Q: What does MACE-MPA-0 (machine-learned potential) give for Lu₂NiIrAl₄ in Amm2 (1 + 1 superlattice)?
A: The volume is 18 Å³/atom.

Task: estimate the PBEsol result for rhombohedral CsGeI₃.
Answer: formation energy -1.0 eV/atom

Task: estimate the r2SCAN result for BaCoRhAsP in C222 (1 + 1 superlattice).
Answer: formation energy -0.9 eV/atom

Q: What does r2SCAN give for Ni5CuSb2 in R-3m?
A: The lattice constant a is 4.163 Å, the lattice constant c is 20.46 Å, the density is 9.742 g/cm³, the mean distance to the nearest neighbour is 2.536 Å and the mean distance from Sb to its 8 nearest neighbours is 2.553 Å.

Q: What does r2SCAN give for Hf₃Zr₃PtPd in R3 (1 + 1 superlattice)?
A: The density is 11.55 g/cm³, the mean distance to the nearest neighbour is 2.769 Å, the lattice constant a is 7.676 Å, the lattice constant c is 9.390 Å, the mean distance from Zr to its 14 nearest neighbours is 3.155 Å and the mean distance from Hf to its 14 nearest neighbours is 3.150 Å.

Task: estimate the rMS-RPBEl result for TaSeS in Cm (remark: doubtful: it includes the strain energy of another functional's geometry).
Answer: formation energy -0.8 eV/atom

Task: estimate the HSE06 result for W₂B₃ in Cmcm.
Answer: volume 9 Å³/atom

Q: What does LDA give for MnB₂ in P6/mmm (remark: not the ground state)?
A: The density of states within about 0.4 eV of the Fermi level is 0.383 states/eV per atom, the spin polarisation near the Fermi level is -5.30 %, the largest spin moment on one atom is 1.574 μB, the magnetocrystalline anisotropy (positive for an easy axis) is -0.110 meV/atom, the magnetocrystalline anisotropy per volume (positive for an easy axis) is -2.478 MJ/m³ and the orbital moment of the most magnetic element is -0.001 μB.
When it is measured, the ordered moment is 2.6 μB (powder, for Mn, neutron diffraction).

Task: estimate the r2SCAN-L result for WIr₂Pt₂ in P4/n (2 + 2 superlattice) (remark: doubtful: it includes the strain energy of another functional's geometry).
Answer: formation energy -0.2 eV/atom

Q: What does PBEsol+DMFT give for Ni₆SnSb in Fm-3m (1 + 1 superlattice)?
A: The largest lasting moment of a d shell in the paramagnet is 0.070 μB, the largest instantaneous moment of a d shell is 0.983 μB and the mass enhancement of the quasiparticles is 1.457.

Task: estimate the LDA result for zinc-blende BP in F-43m.
Answer: onset of strong absorption (10 per μm) 3.522 eV, reflectance at 589 nm 28.65 %, refractive index at 589 nm 3.303, extinction coefficient at 589 nm 0.000, refractive index at 193 nm 2.638 and extinction coefficient at 193 nm 3.882
In experiments on BP (F-43m), the refractive index is 3.34 (at 458 nm, 298 K, Brewster angle).

Task: estimate the SevenNet-l3i5 (machine-learned potential) result for ordered InSe₀.₅S₀.₅ in P2/m (1 + 1 superlattice) (remark: doubtful: it relaxed to a cell whose proportions differ from the given one's by over 8%).
Answer: volume 28 Å³/atom

Q: What does r2SCAN give for NbMo₃ in P4/mmm?
A: The lattice constant a is 4.505 Å, the lattice constant c is 3.187 Å, the density is 9.773 g/cm³, the mean distance to the nearest neighbour is 2.759 Å and the mean distance from Nb to its 8 nearest neighbours is 2.759 Å.

Task: estimate the TM result for ordered LiAuSe₀.₅S₀.₅ in C2/m (2 + 2 superlattice).
Answer: hole mass (harmonic mean over directions) 0.501 m_e

Q: What does optPBE-vdW give for Co2LiGe in Fm-3m?
A: The calculated band gap is 0.0 eV.

Q: What does TPSS give for KBaSb in P6₃/mmc?
A: The mean electron effective mass is 0.30 m_e.

Task: estimate the r2SCAN result for ordered AgZn₀.₅Cd₀.₅In₀.₅Ga₀.₅ in Pm (2 + 2 superlattice).
Answer: β of the conventional cell 101.2 °

Task: estimate the PET-OMat-S (machine-learned potential) result for L12 PtCu₃.
Answer: volume 13 Å³/atom

Task: estimate the r2SCAN result for K₂Ga₂O₂TeS in Pmm2 (3 + 3 superlattice).
Answer: mean distance from S to its 2 nearest neighbours 2.320 Å

Q: What does MS0 give for GaBiSe in C2/m?
A: The hole mass (harmonic mean over directions) is 0.168 m_e.

Task: estimate the MACE-MPA-0 (machine-learned potential) result for ordered MnCoSi₀.₅Ge₀.₅ in P-6m2 (1 + 1 superlattice).
Answer: formation energy -0.3 eV/atom

Q: What does MACE-MPA-0 (machine-learned potential) give for MnCr in P4/nmm (4 + 4 superlattice)?
A: The volume is 12 Å³/atom.

Q: What does TASK give for PdPtSe₄ in P2₁/c (1 + 1 superlattice)?
A: The calculated band gap is 0.0 eV.

Q: What does r2SCAN give for SrCaPd4Al2 in P21/m (2 + 2 superlattice)?
A: The formation energy is -0.8 eV/atom.

Q: What does HSE06 give for Nb₂Al₃Pt₃ in Pmmn (2 + 2 superlattice)?
A: The density of states within about 0.4 eV of the Fermi level is 0.456 states/eV per atom.

Task: estimate the PBEsol result for hcp In in P6₃/mmc.
Answer: volume 26 Å³/atom
When In (I4/mmm) is measured, the volume is 26.02 Å³/atom (diffraction).

Task: estimate the rev-vdW-DF2 result for NbTe₂ in P-6m2 (remark: doubtful: it includes the strain energy of another functional's geometry).
Answer: formation energy -0.4 eV/atom

Q: What does HSE06 give for MgCo₂In in P4/mmm?
A: The density of states within about 0.4 eV of the Fermi level is 0.318 states/eV per atom.

Q: What does rSCAN give for Sr2MnZnO2S2 in P3m1 (remark: doubtful: it includes the strain energy of another functional's geometry)?
A: The formation energy is -2.1 eV/atom.

Q: What does PET-MAD-S 1.6 (machine-learned potential) give for Pd₃Se in Cmcm?
A: The bulk modulus is 119 GPa.

Task: estimate the PBEsol result for ordered NbCo₂Al₀.₅Ga₀.₅ in P4/mmm (1 + 1 superlattice).
Answer: density 8.447 g/cm³, mean distance to the nearest neighbour 2.546 Å, lattice constant a 4.159 Å, lattice constant c 5.891 Å, mean distance from Ga to its 8 nearest neighbours 2.553 Å and mean distance from Al to its 8 nearest neighbours 2.543 Å

Task: estimate the r2SCAN result for CsCl-type RhAl.
Answer: density of states within about 0.4 eV of the Fermi level 0.320 states/eV per atom